Within r2SCAN+U, NaYFe$_2$O$_4$ (C2/m, No. 12) is found to have a maximum local magnetic moment of 3.29 μB, a volume magnetization μ$_{0M}$ of 0.00 T and an energy by which FM order is favored over the best competing order of -51 meV per magnetic atom. Within r²SCAN, NiMn2S3 (P63/mcm) is found to have a maximum local magnetic moment of 4.24 μB, a volume magnetization μ$_{0M}$ of 0.00 T and an energy by which FM order is favored over the best competing order of -20 meV per magnetic atom. Within r²SCAN, Co$_4$H (I4/mmm, No. 139) is found to have a maximum local magnetic moment of 1.90 μB, a volume magnetization μ$_{0M}$ of 1.80 T, a magnitude of the spin polarization at the Fermi level of 71 % and an energy by which FM order is favored over the best competing order of 189 meV per magnetic atom. Within r²SCAN, ZrFe$_6$Ge$_6$ (P6/mmm, No. 191) is found to have a maximum local magnetic moment of 2.54 μB, a volume magnetization μ$_{0M}$ of 0.00 T, a magnitude of the spin polarization at the Fermi level of 0.0 % and an energy by which FM order is favored over the best competing order of -33 meV per magnetic atom. Experiment gives it an ordered moment of 1.96 μB (for Fe, 2 K, powder neutron diffraction). Within r2SCAN+U, Rb3NiF5 (P4/mmm) is found to have a maximum local magnetic moment of 1.74 μB, a volume magnetization μ$_{0M}$ of 0.00 T and an energy by which FM order is favored over the best competing order of -45 meV per magnetic atom. Within HSE, Ag$_2$CuO$_2$ (Immm, No. 71) is found to have a maximum local magnetic moment of 0.68 μB and a volume magnetization μ$_{0M}$ of 0.00 T. LaCl (R-3m) was studied in r²SCAN, where its maximum local magnetic moment equals 0.27 μB, its volume magnetization μ$_{0M}$ equals 0.16 T, its magnitude of the spin polarization at the Fermi level equals 63 % and its energy by which FM order is favored over the best competing order equals -0.1 meV per magnetic atom. Ca$_2$Cu$_3$O$_5$ (Cmmm, No. 65) was studied in r²SCAN, where its maximum local magnetic moment equals 0.51 μB, its volume magnetization μ$_{0M}$ equals 0.00 T and its energy by which FM order is favored over the best competing order equals -78 meV per magnetic atom. Pb2Fe2O5 (I-4m2) was studied in PBE+U, where its maximum local magnetic moment equals 3.53 μB, its volume magnetization μ$_{0M}$ equals 0.00 T and its energy by which FM order is favored over the best competing order equals -406 meV per magnetic atom. Fe$_7$Co$_4$Si$_5$ (P-43m, No. 215) was studied in r²SCAN, where its maximum local magnetic moment equals 2.85 μB, its volume magnetization μ$_{0M}$ equals 1.10 T, its magnitude of the spin polarization at the Fermi level equals 75 % and its energy by which FM order is favored over the best competing order equals 341 meV per magnetic atom. Rb$_2$CoMnO$_4$ (I-4, No. 82) was studied in r²SCAN, where its maximum local magnetic moment equals 2.86 μB, its volume magnetization μ$_{0M}$ equals 0.00 T, its magnitude of the spin polarization at the Fermi level equals 100 % and its energy by which FM order is favored over the best competing order equals -297 meV per magnetic atom. GdCu2Sn2 (P4/nmm) was studied in r²SCAN, where its maximum local magnetic moment equals 7.15 μB, its volume magnetization μ$_{0M}$ equals 0.00 T, its magnitude of the spin polarization at the Fermi level equals 0.0 % and its energy by which FM order is favored over the best competing order equals -12 meV per magnetic atom. spinel dicobalt titanate (Fd-3m, No. 227) was studied in r2SCAN+U+rVV10, where its maximum local magnetic moment equals 2.61 μB, its volume magnetization μ$_{0M}$ equals 0.94 T and its energy by which FM order is favored over the best competing order equals 3 meV per magnetic atom. In the lab, Co2TiO4 (alloy, Fd-3m) shows an ordered moment of 2.11 μB (for Co, 1.6 K, neutron powder diffraction). Within r²SCAN, K3RuO4 (P-1) is found to have a maximum local magnetic moment of 1.38 μB and a volume magnetization μ$_{0M}$ of 0.26 T. Within r²SCAN, Mn$_2$FeGe (P4/mmm, No. 123) is found to have a maximum local magnetic moment of 3.41 μB, a volume magnetization μ$_{0M}$ of 0.00 T, a magnitude of the spin polarization at the Fermi level of 0.0 % and an energy by which FM order is favored over the best competing order of -31 meV per magnetic atom. AgAuTcI$_6$ (R3, No. 146) was studied in r2SCAN+rVV10, where its maximum local magnetic moment equals 2.18 μB, its volume magnetization μ$_{0M}$ equals 0.00 T and its energy by which FM order is favored over the best competing order equals -22 meV per magnetic atom. Within r²SCAN, Y$_3$Mg$_2$TiS$_8$ (R-3m, No. 166) (remark: the magnetic order is undecided) is found to have a maximum local magnetic moment of 0.81 μB, a volume magnetization μ$_{0M}$ of 0.04 T and an energy by which FM order is favored over the best competing order of 0.0 meV per magnetic atom. NaAgMnI$_4$ (I-4, No. 82) was studied in r2SCAN+rVV10, where its maximum local magnetic moment equals 4.42 μB, its volume magnetization μ$_{0M}$ equals 0.00 T and its energy by which FM order is favored over the best competing order equals -1 meV per magnetic atom. Ra$_3$CoO$_5$ (I4/mcm, No. 140) was studied in r2SCAN+U, where its maximum local magnetic moment equals 2.95 μB, its volume magnetization μ$_{0M}$ equals 0.00 T and its energy by which FM order is favored over the best competing order equals -1.3 meV per magnetic atom. Mn$_2$H$_3$ (P-3m1, No. 164) was studied in r²SCAN, where its maximum local magnetic moment equals 2.68 μB, its volume magnetization μ$_{0M}$ equals 0.00 T, its magnitude of the spin polarization at the Fermi level equals 0.0 % and its energy by which FM order is favored over the best competing order equals -67 meV per magnetic atom. MnCrTeSeBr (Pnma, No. 62) was studied in r²SCAN, where its maximum local magnetic moment equals 4.46 μB, its volume magnetization μ$_{0M}$ equals 0.75 T and its energy by which FM order is favored over the best competing order equals 10 meV per magnetic atom. Li$_{11}$Co$_7$Mn$_2$O$_{20}$ (P-1, No. 2) was studied in r2SCAN+U, where its maximum local magnetic moment equals 2.56 μB, its volume magnetization μ$_{0M}$ equals 0.00 T and its energy by which FM order is favored over the best competing order equals -2 meV per magnetic atom. MnFeO$_4$ (Cmmm, No. 65) was studied in r²SCAN (remark: the magnetic order is undecided), where its maximum local magnetic moment equals 2.46 μB, its volume magnetization μ$_{0M}$ equals 0.22 T, its magnitude of the spin polarization at the Fermi level equals 93 % and its energy by which FM order is favored over the best competing order equals -144 meV per magnetic atom. NaNiFeO$_3$ (P2$_1$/m, No. 11) was studied in r²SCAN, where its maximum local magnetic moment equals 3.75 μB, its volume magnetization μ$_{0M}$ equals 0.00 T and its energy by which FM order is favored over the best competing order equals -104 meV per magnetic atom. BaCeAc$_3$O$_7$ (R3m, No. 160) was studied in r²SCAN, where its maximum local magnetic moment equals 0.90 μB and its volume magnetization μ$_{0M}$ equals 0.00 T. Within r2SCAN+U, InVO$_3$ (R3c, No. 161) is found to have a maximum local magnetic moment of 1.56 μB and a volume magnetization μ$_{0M}$ of 0.41 T. Within r2SCAN+U, KNaCoO$_3$ (C2/c, No. 15) is found to have a maximum local magnetic moment of 2.15 μB, a volume magnetization μ$_{0M}$ of 0.00 T and an energy by which FM order is favored over the best competing order of -19 meV per magnetic atom. Mn4AsBr5 (#5) was studied in r2SCAN+U+rVV10, where its maximum local magnetic moment equals 4.40 μB, its volume magnetization μ$_{0M}$ equals 0.00 T and its energy by which FM order is favored over the best competing order equals -40 meV per magnetic atom. Within r²SCAN, ZrCo4Au (F-43m) is found to have a maximum local magnetic moment of 1.83 μB, a volume magnetization μ$_{0M}$ of 0.89 T, a magnitude of the spin polarization at the Fermi level of 47 % and an energy by which FM order is favored over the best competing order of 58 meV per magnetic atom. Within r²SCAN, FePd$_2$Cd (I4/mmm, No. 139) is found to have a maximum local magnetic moment of 3.44 μB, a volume magnetization μ$_{0M}$ of 0.71 T, a magnitude of the spin polarization at the Fermi level of 61 % and an energy by which FM order is favored over the best competing order of 36 meV per magnetic atom. Fe$_6$C (C2/m, No. 12) was studied in r²SCAN, where its maximum local magnetic moment equals 2.54 μB, its volume magnetization μ$_{0M}$ equals 2.28 T and its magnitude of the spin polarization at the Fermi level equals 10 %. CoVAsO6 (P42nm) was studied in GGA-PBE, where its maximum local magnetic moment equals 0.68 μB, its volume magnetization μ$_{0M}$ equals 0.00 T and its energy by which FM order is favored over the best competing order equals -9 meV per magnetic atom.